| formula | symmetry | system | functional | mean atomic volume [Å3/atom] | experiment |
|---|---|---|---|---|---|
| ordered HgSnS$_{0.5}$Te$_{1.5}$ | Pmmm | - | AM05 | 27.4 | - |
| Zr$_4$Mo$_3$ | I4/mmm | - | N12 | 19.1 | - |
| Fe$_3$Pt$_2$Ni | P3m1 | - | SevenNet-l3i5 (machine-learned potential) | 13.6 | - |
| C$_{10}$H$_{15}$N$_3$O$_8$ | P1 | under an applied pressure of 2 GPa | SevenNet-l3i5+D3(BJ) (machine-learned potential) | 7.8 | C10H15N3O8 (P1) at ambient pressure: volume = 8.78 Å³/atom (291 K, diffraction) |
| Sr$_2$TaNO$_3$ | Immm | (001) plane strained biaxially by +1.5% | PET-OMat-S (machine-learned potential) | 15.3 | - |
| CuZn2P2O8 | P-1 | -1.2% biaxial strain in the (100) plane | HSE06 | 11.1 | - |
| cubic perovskite potassium niobium oxide | - | uniaxial strain ε = +2% along [001] | HSE06 | 12.8 | unstrained KNbO3 (P4mm): volume = 12.98 Å³/atom (diffraction) |
| I$_2$Br | C2 | uniaxial strain ε = -0.5% along [100] | rev-vdW-DF2 | 39.0 | - |
| ordered In$_{0.5}$Ga$_{0.5}$P | P3m1 | (0001) plane strained biaxially by +1.5% | PBEsol | 23.2 | - |
| Cd$_5$ZnS$_3$Se$_3$ | P3m1 | (10$\bar{1}$0) plane strained biaxially by -1.5% | r2SCAN | 25.8 | - |
| PbCd$_2$HgSe$_4$ | C2 | - | HSE06 | 31.7 | - |
| Hf$_2$Nb$_2$WC$_5$ | R3m | - | r2SCAN | 11.5 | - |